First-principles data

Compound	Space group	experiment	Theory	Remark	Result
MgInGaO4	R3m	-	HSE06 hybrid DFT	-	theoretical smallest direct band-gap energy E_g,dir 3.91 eV; theoretical SOC-corrected band gap 3.75 eV
Mg(SCN)₂·4H₂O	P2₁/c	-	r2SCAN+rVV10	-	E(VB) − E(VB−1) 0.00 eV
Y₃Ga₇Al₂	Cmmm	-	r2SCAN meta-GGA	-	Al 3p electron count per atom (filled states) 2.1; Al 3p-band center vs. E_F (occupied states) -4.11 eV
Fr2NiF5	P4/mmm	-	HSE06 hybrid DFT	-	highest Ni on-site moment magnitude within atom-centered spheres 0.86 Bohr magnetons
CeVO4Cl	C2/m	-	r2SCAN meta-GGA	-	O 2p electron count per atom (filled states) 4.7; normalized first moment of the occupied O 2p projected density of states about the VBM -2.41 eV; Cl 3p electron count per atom (filled states) 5.3; normalized first moment of the occupied Cl 3p projected density of states about the VBM -1.00 eV
Pt₁₂AgZn₃	P4/mmm	-	r2SCAN meta-GGA	-	Pt 5d electron count per atom (filled states) 9.0; Pt 5d-band center vs. E_F (occupied states) -3.30 eV; Ag 4d electron count per atom (filled states) 9.8; Ag 4d-band center vs. E_F (occupied states) -4.64 eV; Zn 3d electron count per atom (filled states) 10; Zn 3d-band center vs. E_F (occupied states) -7.20 eV
Y2Sc5	C2/m	-	r2SCAN meta-GGA	-	bulk elastic modulus 48 GPa
C₈H₆ClN₃O₂S₄	P1̄	-	r2SCAN+rVV10	-	EFG tensor eigenvalue V_zz for Cl 37.6 ×10²¹ V/m²; Cl quadrupolar asymmetry parameter η_Q 0.23; size of the Cl NMR quadrupolar coupling C_Q 74.4 MHz; Cl NQR frequency ν_NQR (highest line) 37.5 MHz
Pd₂Cu₃Ag₂	C2/m	-	r2SCAN meta-GGA	-	plasma frequency 6.06 eV; rms Fermi velocity ⟨v_F²⟩^(1/2) 8.37 ×10⁵ m/s; ρ_0λ product 11.8 ×10⁻¹⁶ Ω m²; lowest plasma frequency ω_p 5.32 eV; largest principal value of ω_p 6.80 eV; resistivity scaling figure of merit ρλ for the best axis 10.1 ×10⁻¹⁶ Ω m²
BaPd₄F₁₂	Im3̄m	-	r2SCAN meta-GGA	-	Ba 5d projected DOS at the Fermi level (states/eV per Ba atom) 0.003; Pd 4d projected DOS at the Fermi level (states/eV per Pd atom) 0.37; F 2p projected DOS at the Fermi level (states/eV per F atom) 0.066
PrAu₂Si₂	I4/mmm	band gap 0 eV (metallic, no gap)	r2SCAN meta-GGA	4f levels left out	theoretical SOC-corrected band gap 0.00 eV
Ba4HfRu3O12	R-3m	-	r2SCAN meta-GGA	-	avg. Bader vol. (Ba) 22.2 Å³; avg. Bader vol. (Hf) 9.7 Å³; avg. Bader vol. (Ru) 10.3 Å³; avg. Bader vol. (O) 12.5 Å³
Lu3Ni8Al	P63/mmc	-	r2SCAN meta-GGA	-	NN Ni–Ni separation 2.41 Å; distance between the nearest nickel and aluminum atoms 2.42 Å; distance between the nearest lutetium and nickel atoms 2.81 Å
C₂H₆MnO₆S	Fddd	-	r2SCAN+U+rVV10	-	theoretical smallest direct band-gap energy E_g,dir 5.25 eV
Y₂Au₆Al₃	R3̄c	-	r2SCAN meta-GGA	-	bare conduction-electron plasma energy E_p 2.94 eV; lowest principal unscreened plasma frequency 2.71 eV; lowest plasmon energy 12.06 eV; plasmonic FOM (−Re ε/Im ε) at 633 nm 0.42; total solar absorptance of an opaque surface 40 %; visible light transmittance of a 10 nm film 32 %
Ga₅Al₇	C2/m	-	r2SCAN meta-GGA	-	R(450 nm) 94 %; R(550 nm) 94 %; R(633 nm) 94 %; R(650 nm) 94 %
Sr2MgZn4Sn3	P-4m2	-	r2SCAN meta-GGA	-	plasma frequency 3.67 eV; rms Fermi velocity ⟨v_F²⟩^(1/2) 6.86 ×10⁵ m/s; ρ_0λ product 27.1 ×10⁻¹⁶ Ω m²; lowest plasma frequency ω_p 1.68 eV; largest principal value of ω_p 4.34 eV; resistivity scaling figure of merit ρλ for the best axis 19.9 ×10⁻¹⁶ Ω m²
C₇H₁₄BiNO₂S₂	P2₁	-	r2SCAN+rVV10	-	S 3p electron count per atom (filled states) 4.3; normalized first moment of the occupied S 3p projected density of states about the VBM -1.81 eV
V3Ru7	Immm	-	r2SCAN meta-GGA	-	ρ × λ (worst axis) 17.7 ×10⁻¹⁶ Ω m²
Mn₂VSe₃	P2₁/m	-	HSE06 hybrid DFT	-	theoretical bandgap 0.59 eV
RbPaPo₃	P6₃/mmc	-	r2SCAN+rVV10	-	avg. Bader vol. (Rb) 33.2 Å³; avg. Bader vol. (Pa) 23.4 Å³; avg. Bader vol. (Po) 53.2 Å³
Nb₄C₂BiAs	P6̄m2	-	r2SCAN meta-GGA	-	EFG tensor eigenvalue V_zz for As -3.95 ×10²¹ V/m²; As quadrupolar asymmetry parameter η_Q 0.00; size of the As NMR quadrupolar coupling C_Q 29.7 MHz; As NQR frequency ν_NQR (highest line) 14.8 MHz
Ba₂PdPuO₆	R3̄	-	r2SCAN+U	-	local magnetic moment on Pd 0.11 Bohr magnetons; local magnetic moment on Pu 3.42 Bohr magnetons
C₁₂H₁₄N₂O₂S	P2₁	-	r2SCAN+rVV10 shifted to the HSE06 gap	-	refractive index n along [010] at λ = 589 nm 1.76; principal refractive index at 589 nm (axis inclined 8° to c) 1.78; index of refraction at 589 nm approximately perpendicular to the bc-plane 1.87